DFT results

When OsRu [P-6m2] is calculated with r2SCAN, the heat of formation is -0.01 eV atom⁻¹.
When Al$_{2}$O$_{6}$W [P321] is calculated with DD-r2SCANH with spin-orbit coupling, the calculated energy gap is 4.80 eV.
When the (1 1 -1) MnN$_{32}$NbSr$_{24}$W$_{6}$ surface [P1] (spin-paired calculation) is calculated with r2SCAN (remark: may be polar), the E$_{surf}$ is 0.97 J/m².
When Ti6CO2 [P-31m] is calculated with r2SCAN, the calculated energy gap is 0.00 eV.
When the (01-15) Cu$_{6}$GaGe surface [R-3m] is calculated with r2SCAN, the E$_{surf}$ is 1.30 J/m².
We ran HSE06 on CaCu2O4 [P4/mnc] and found that its calculated minimum vertical gap between the valence and conduction bands is 3.28 eV.
When BeO$_{2}$Zn [Pna2$_{1}$] is calculated with a hybrid's calculation of manganese's light (HSE06 ΔSCF on r2SCAN+U's structure, scaled to measurement), the emission energy E$_{em}$ of Mn²⁺ is 2.24 eV.
We ran r2SCAN on the (1 0 2) OSeZn$_{2}$ surface [I-42d] and found that its E$_{surf}$ is 0.54 J/m².
We ran r2SCAN on TmNbO4 [C2/c] and found that its mass per unit volume is 7.60 g/cm3 and its energy relative to the most stable decomposition products is -102 meV per atom.
When the (211) surface of Ba10Ga4O [I222] is calculated with r2SCAN+rVV10 (remark: perhaps lowered by a distortion), the E$_{surf}$ is 0.38 J/m².
When Mo$_{3}$Nb$_{2}$O$_{14}$ [Imm2] is calculated with r2SCAN+rVV10, the mass per unit volume is 4.61 g/cm3, the energy relative to the most stable decomposition products is 34 meV per atom and the cohesive energy per atom is 6.13 eV atom⁻¹.
When Mg11As4Se5 [C2/m] is calculated with HSE06, the calculated energy gap is 2.23 eV.
When BaCHF2 [P-1] is calculated with r2SCAN+rVV10 (remark: no self-trapped carrier was found), the self-trapped hole (STH) binding energy is 0.00 eV.
We ran r2SCAN on Au$_{4}$Ta$_{3}$ [P4/nmm] and found that its magnetic moment is 0.00 μ_B/atom.
We ran HSE06 on Hf$_{3}$O$_{9}$Rh$_{2}$ [C2/c] and found that its calculated energy gap is 2.72 eV.
We ran PBEsol on the (110) surface of PdAl3 [Cmcm] and found that its electron work function is 4.15 eV.